Computed values

Within r2SCAN+rVV10, Ta5Ge3 (110) on top of GaAsO4 (01-12) (remark: this method failed a lab check: work of separation) is found to have a work of separation of 3.41 J/m².
Within r2SCAN+rVV10 with HSE06 band edges, the BeO (11-20)/RbBr (110) heterointerface is found to have a valence offset (film less substrate) of -1.45 eV and a conduction offset (film less substrate) of 2.78 eV.
In experiments on As2Cr3O2Sr2 (I4/mmm), the ordered moment is 2.68 μB (for Cr, neutron powder diffraction). Within r²SCAN, As2Cr3O2Sr2 (I4/mmm) is found to have a largest atomic moment of 3.13 μB, a magnetisation of 0.00 T, a size of the spin polarisation at Fermi level of 0.00 % and a lead of parallel spins over the best other order of -205 meV per magnetic atom.
Within r²SCAN, O4Sc2Zn (Pnma) is found to have a work of adhesion to Ag(111) by r2SCAN of 0.52 J/m².
K2PtCl4 (001) on top of TaON (100) was studied in r2SCAN+rVV10, where its work of separation equals 0.217 J/m², its shortest distance across equals 2.71 Å and its interface dipole equals -1.20 eV.
β-W (100) on top of LaNi2 (110), coincidence cell 3 was studied in r2SCAN+rVV10, where its work of separation equals 3.99 J/m², its shortest distance across equals 2.40 Å and its contact potential equals 1.64 eV.
Within r2SCAN+rVV10, Fd-3m C(100) on Fd-3m Si(100), fit 3 is found to have a work of separation of 5.07 J/m², a shortest distance across of 1.91 Å and an interface dipole of 1.89 eV.
Within r²SCAN, S2SeZn3 (Cc) is found to have a net moment of 0.00 μB per atom.
Within r2SCAN+rVV10, R-3m Bi(0001) on Pmmn Cu3Al(100) is found to have a work of separation of 0.982 J/m², a shortest distance across of 2.82 Å and a contact potential of -0.944 eV.
a WSe2/WS2 heterobilayer was studied in HSE06 with r2SCAN's spin-orbit shift, where its theoretical lower sheet's gap equals 2.04 eV and its theoretical upper sheet's gap equals 1.72 eV.
Fm-3m Li2O(111) on R-3m Ba3V2O8(01-15), fit 2 was studied in r2SCAN+rVV10, where its work of separation equals 0.592 J/m², its shortest distance across equals 1.91 Å and its interface dipole equals -0.724 eV.
TaIrTe4 (001) on top of LaGa2 (10-11) was studied in r2SCAN+rVV10, where its work of separation equals 0.783 J/m², its shortest distance across equals 2.85 Å and its contact potential equals 0.926 eV.
P-3m1 Ag2F(01-11) on F-43m BeSe(110) was studied in r2SCAN+rVV10 (remark: this method failed a lab check: work of separation), where its work of separation equals 0.894 J/m².
Within r2SCAN+rVV10, I-42d AgInSe2(101) on I4/mmm XeF2(101) is found to have a work of separation of 0.208 J/m², a shortest distance across of 2.27 Å and an interface dipole of 0.131 eV.
Within r²SCAN, C14 Ni3SiTi2 is found to have a density of 6.71 g/cm³, an energy above competing phases of 19 meV/atom, a cohesive energy of 5.30 eV/atom and a states at Fermi level of 0.86 per eV per atom.
Im-3m Li(100) on P63/mmc NiAs(10-11), fit 4 was studied in r2SCAN+rVV10, where its work of separation equals 2.20 J/m², its shortest distance across equals 2.45 Å and its contact potential equals -1.93 eV.
Within r2SCAN+rVV10 with HSE06 band edges, the CdGeAs2 (100)/ZnO (10-10) heterointerface is found to have a valence offset (film less substrate) of 1.95 eV and a conduction offset (film less substrate) of -0.122 eV.
Within r2SCAN+rVV10, Pt (111) on top of Na2Se (111) (remark: this method failed a lab check: work of separation) is found to have a work of separation of 0.786 J/m².
Mg (10-10) on top of V2GaC (0001) was studied in r2SCAN+rVV10, where its work of separation equals 2.60 J/m², its shortest distance across equals 2.65 Å and its contact potential equals -1.13 eV.
MgF2 (100) on top of Mg3NF3 (100) was studied in r2SCAN+rVV10, where its work of separation equals 0.847 J/m², its shortest distance across equals 1.95 Å and its interface dipole equals 1.92 eV.
Within r2SCAN+rVV10 with HSE06 band edges, C2/m TaSb2(20-1) on Fdd2 Sr3P4(010) (remark: this method failed a lab check: a barrier's change between two metals on one substrate) is found to have an electron barrier of 0.870 eV and a hole barrier of 0.631 eV.
Within r2SCAN+rVV10, Pnma Ca2Ge(001) on R-3m KPrO2(10-14) is found to have a work of separation of 0.801 J/m², a shortest distance across of 2.41 Å and an interface dipole of 1.80 eV.
Sr4As2O (001) on top of rhombohedral Ga2O3 (10-11) was studied in r2SCAN+rVV10, where its work of separation equals 1.66 J/m², its shortest distance across equals 2.37 Å and its interface dipole equals -1.67 eV.
the a-ZrO2–BiRe interface was studied in r²SCAN (remark: a learned potential made the glass; this method failed a lab check: effective work function on HfO₂), where its effective work function equals 4.29 eV.
the AlF3 (10-14)/Si (110) heterointerface was studied in r2SCAN+rVV10 with HSE06 band edges, where its valence offset (film less substrate) equals -7.09 eV and its conduction offset (film less substrate) equals 2.54 eV.
LaMg (110) on top of Cu2SnS3 (010) was studied in r2SCAN+rVV10, where its shortest distance across equals 2.35 Å and its interface dipole equals -2.14 eV.
Within r2SCAN+rVV10, P63mc AlN(10-10) on Fd-3m C(100), fit 3 is found to have a shortest distance across of 1.31 Å.
ZnIn2Te4 (001) on top of ZnGa2O4 (100), coincidence cell 2 was studied in r2SCAN+rVV10, where its shortest distance across equals 2.14 Å and its interface dipole equals -1.27 eV.
LaN (100) on top of Cu3TaSe4 (100) was studied in r2SCAN+rVV10, where its shortest distance across equals 1.89 Å.
Within r2SCAN+rVV10 with HSE06 band edges, a MoSSe/Mo0.5W0.5Se2 heterobilayer is found to have an electron barrier from the lower sheet into the upper of 0.0177 eV.
Within r2SCAN+rVV10 with HSE06 band edges, LaTe (100)/CdCl2 (0001) (remark: this method failed a lab check: a barrier's change between two metals on one substrate) is found to have an electron barrier of 0.0859 eV and a hole barrier of 4.78 eV.
the ZnS0.625Te0.375–AlAs0.25P0.75 heterointerface, coherently strained to (110)-oriented Ge was studied in HSE06 + spin-orbit coupling, where its hole barrier from the first layer into the second equals 0.129 eV, its theoretical first layer's gap equals 1.99 eV and its theoretical second layer's gap equals 1.98 eV.